* pre-reactive complex for gas-phase ligand exchange between TaBr5 and AlH(CH3)2 to form TaHBr4 and Al(CH3)2Br, S = 0: PBE0-D3(BJ)//ωB97X-D3(BJ) (remark: not checked against measurements) enthalpy at 298 K relative to the separated reactants -73.6 kJ/mol
* polar o-HfO2 with 9.38% of the cations replaced by Co and 4.69% of the O sites left vacant as compensation, zero pressure, one Hf29Co3O61 SQS: hybrid DFT (HSE06) (remark: not checked against measurements) mean optical permittivity 4.34
* the gas-phase reaction Ni(dmap)2 + NH3 → Ni(NH2)(dmap) + Hdmap, dmap: 1-dimethylamino-2-propoxo: PBE0-D3(BJ)//ωB97M-V (remark: not checked against measurements; the saddle lies below the separated products; a ground state's spin is unsure; the products need a change of spin; the barrier from the reactants' complex may be much higher) activation enthalpy at 298 K (one step, from separated reactants) 56.3 kJ/mol
* Ru(cyclo[C(CHCH3)CHCHCHCHCH]) adsorbed on Ru(10-11): RPBE//rev-vdW-DF2 (remark: the same calculation in rev-vdW-DF2 missed its lab check) formation energy (against Ru(s), CH4(g) and H2(g)) 8.75 eV
* gas-phase dissociative electron attachment e⁻ + AsH2(OtBu) → AsH(OtBu)⁻ + H: ωB97M-V//ωB97X-D3(BJ) (remark: not checked against measurements) thermochemical threshold energy at 0 K 1.86 eV
* BaPt (space group P6_3/mmc, hexagonal): RPBE lattice constant a 5.177 Å, lattice constant c 5.557 Å; vs experiment: a = 5.057, c = 5.42 Å (293 K, diffraction)
* bimolecular gas-phase insertion step SiH2 + Al(CH3)3 → Al(SiH2CH3)(CH3)2: ωB97X-D3(BJ) Al-C distance (broken bond, in the product) 3.64 Å, Al-C Mayer bond order (broken bond, in the product) 0.00, Al-Si distance (new bond in the product) 2.45 Å, Al-Si Mayer bond order (new bond in the product) 0.90, Si-C distance (new bond in the product) 1.89 Å, Si-C Mayer bond order (new bond in the product) 1.10
* dissociation of adsorbed SiBr3I into SiBr3* and I* on Si-terminated NbSi2(10-12): r²SCAN+rVV10//rev-vdW-DF2 (remark: not checked against measurements) reaction energy (each species adsorbed separately) -1.57 eV
* reaction ReO(OH)(g) + e⁻ → ReO⁺(g) + OH(g) + 2e⁻: CCSD(T)//ωB97X-D3(BJ) (remark: not checked against measurements; some of this molecule's thresholds have a large triples correction; a ground state's spin is unsure) thermochemical threshold energy at 0 K 13.43 eV
* Ge–Y pair (neutral atoms, isolated), for the lowest-energy unrestricted determinant found: scalar-relativistic r²SCAN expectation value of S² (2.2 Å apart) 0.78
* a-InGaZnO4 (cooling rate 270 K/ps), Ga atom (bonded to 5 O; 3.36 Å from the defect) at an O vacancy (charge +2; the missing O was bonded to 2 Ga and 1 Zn; nearest metals Ga at 2.1 Å, Ga at 2.7 Å, Zn at 2.7 Å, Ga at 3.4 Å and Zn at 3.9 Å): DFT (r2SCAN) (remark: such values missed their lab check; a learned potential made the glass) quadrupole coupling C_Q of ⁷¹Ga 10.1 MHz, field-gradient asymmetry η 0.75
* added Mo atom in a-ZrB2, starting positions at the largest voids, after relaxation, mean over sites: DFT (r2SCAN) (remark: a learned potential made the glass) Bader charge of Mo (at rest) 0.30 e, Bader volume of Mo (at rest) 15.8 Å³, magnetic moment of Mo (at rest) 0.0 μB, distance from Mo to its nearest atom (at rest) 2.15 Å
* alpha-aluminium oxide, N–C defect pair (N_O–C_O), charge +1, spin 1, about C1 symmetry, nucleus: Al with 5 O at 1.84 to 2.00 Å and 1 C at 2.14 Å, 2.14 Å from the atom with the most spin: DD-PBE0 on HSE06 geometries (remark: the ground state is unsure; the sign means little, as η is near 1) quadrupole coupling eQVzz/h of ²⁷Al 3.03 MHz
* α-cristobalite SiO2(101) with 4.9 single silanols per nm², reaction O-Sn(NMe2)3* + O3 → O-Sn(NMe2)2(NMeCH2-OOOH)* (oxidant's insertion; following O-H* + Sn(NMe2)4 → O-Sn(NMe2)3* + HNMe2; the grafted Sn is bonded to one O of the surface), 1.63 nm² cell: rev-vdW-DF2//r²SCAN+rVV10 (remark: not checked against measurements) reaction energy (from the separated reactants to the product) -2.18 eV, reaction energy (from the separated reactants to the product, at the best site found) -2.42 eV
* AlMe3 adsorbed on GaN(0001), with three Cl for every four top Ga atoms, adsorbed as the whole molecule, 0.95 per square nanometre: r²SCAN+rVV10 (remark: not checked against measurements; the slab has an unscreened polarization field; counts from the monomer, though the vapour can be largely dimers; at best metastable, as a reacted form is lower in r2SCAN+rVV10; a bond of the surface opens) adsorption energy (negative if bound) -0.94 eV
* asymmetric 52.2° grain boundary (3 -4 0)/(2 -11 10) (Σ75) in fcc Rh: PBEsol + Landauer transport (remark: the same calculation in r2SCAN missed its lab check) specific resistance 0.423 fΩ m², mean electron reflection probability (incident from the (3 -4 0) grain) 49.8 %, mean electron reflection probability (incident from the (2 -11 10) grain) 49.2 %, Landauer conductance per area 1.169 ×10¹⁵ S/m²